Benchmark for Eu2GeB2O8 (Pbcn)

### Volume
| source | value | notes |
|---|---|---|
| DFT-r2SCAN | 10.91 Å³/atom | calculated |
| experiment | 10.80 Å³/atom | 293 K, diffraction |